DFT results

formula & space group & system & theory & volume [Å³ per atom] & observed \\
\hline
BiMoN$_3$ & Cmcm & - & HSE06 & 14.5 & - \\
epsilon-Ti$_2$N & P4$_2$/mnm & [110] axis strained uniaxially by +1.5% & r²SCAN-L & 12.4 & unstrained Ti2N (P42/mnm): volume = 12.37 Å³/atom (diffraction) \\